DFT results

Task: estimate the WC result for tetragonal CuHfGeSi (P4/nmm).
Answer: density of states within about 0.2 eV of the Fermi level 0.389 states/eV per atom

Task: estimate the r²SCAN result for tetragonal ordered InAs0.25Sb0.75 (I-42m).
Answer: bulk modulus 46 GPa

Task: estimate the HSE result for LaCuSb2O7Cl (P4/mmm) (at 6 GPa).
Answer: calculated band gap 0.00 eV

Q: What does r2SCAN+SOC give for Co7Sn (Fm-3m)?
A: The magnetic moment is 1.47 μB/atom.

Task: estimate the r²SCAN result for monoclinic NbLuSe4 (C2/c) ((001) biaxial strain, ε = +0.5%).
Answer: volume 24.4 Å³/atom

Q: What does PET-OMat-S (machine-learned potential) give for orthorhombic Ni2Cu2RhAl (Imm2)?
A: The formation energy is -0.10 eV/atom.

Q: What does PBEsol+DMFT give for trigonal PtRh2Mg6 (P-3m1) ((0001) biaxial strain, ε = -2%)?
A: The largest lasting moment of a d shell in the paramagnet is 0.014 μB, the largest instantaneous moment of a d shell is 0.929 μB and the mass enhancement of the quasiparticles is 1.032.

As measured, BaBPO5 (P3221) has a = 7.133, c = 7.037 Å (trigonal).
Q: What does r²SCAN give for trigonal barium borophosphate (BaBPO5) (P3221)?
A: The lattice constant a is 7.125 Å, the lattice constant c is 6.999 Å, the density is 4.196 g/cm³ and the mean distance to the nearest neighbour is 1.636 Å.

Q: What does r²SCAN give for La5Cd2Sn (I4/mcm) (-3.6% biaxial strain in the (001) plane, other dimensions held)?
A: The calculated band gap is 0.00 eV.

Q: What does HSE give for RuAsSe (P21)?
A: The calculated band gap is 1.70 eV.

Experimentally, unstrained BaTiO3 (tetragonal, P4mm) has a smallest direct gap of 3.05 eV (single crystal, 298 K, from k^2 extrapolation, optical absorption edge).
Task: estimate the HISS+SOC result for orthorhombic barium titanium oxide (BaTiO3) (Amm2) (+3.6% [001]/[010] shear strain).
Answer: calculated smallest direct gap 4.920 eV

Task: estimate the SevenNet-l3i5 (machine-learned potential) result for tetragonal PbInTeF (P4/nmm).
Answer: formation energy -0.97 eV/atom

Task: estimate the BLYP+D3 result for monoclinic LiC2S2 (C2/m).
Answer: formation energy -0.32 eV/atom

Q: What does MACE-MPA-0 (machine-learned potential) give for γ-molybdenum monocarbide (P-6m2) (+2% [1-100] uniaxial strain)?
A: The volume is 10.4 Å³/atom.

Task: estimate the SevenNet-l3i5 (machine-learned potential) result for rhombohedral Cs3SbF6 (R3).
Answer: volume 24.7 Å³/atom

Task: estimate the r²SCAN result for Cr10FeCo (I4/mmm) (remark: doubtful).
Answer: density 7.814 g/cm³, mean distance to the nearest neighbour 2.430 Å, lattice constant a 4.001 Å, lattice constant c 16.85 Å and mean distance from the Cr site to its first shell of neighbours 2.585 Å

Task: estimate the HSE result for trigonal CaTlSbBr6 (P312).
Answer: calculated smallest direct gap 3.614 eV and hole mass (harmonic mean over directions) 1.309 m_e

Task: estimate the GGA-PBEsol result for perovskite-type Rh3SmB.
Answer: bulk modulus 188 GPa

Q: What does r²SCAN give for orthorhombic Hf2ScAs (Cmcm)?
A: The volume is 20.5 Å³/atom.

In experiments on CBr4 (C2/c) at ambient pressure, the volume is 31.88 Å³/atom (diffraction).
Q: What does SCAN+rVV10 give for tetragonal tetrabromomethane (CBr4) (I-42m) (under an applied pressure of 1 GPa)?
A: The volume is 26.8 Å³/atom.

Q: What does DD-r2SCANH give for Al3N2As (Cmc21) (+2.25% biaxial strain in the (001) plane, other dimensions held)?
A: The calculated smallest direct gap is 3.217 eV.

Q: What does HSE give for orthorhombic GaTi5 (Cmmm)?
A: The elastic Debye temperature is 445.4 K.

In the lab, TiBi12O20 (I23) shows an optical gap of 2.9 eV (sillenite, approximate absorption edge).
Task: estimate the HSE result for cubic TiBi12O20 (I23).
Answer: calculated band gap 3.61 eV

Task: estimate the DD-PBE0 result for monoclinic C6H8N2O2 (P21/c) (under an applied pressure of 3 GPa).
Answer: calculated band gap 4.01 eV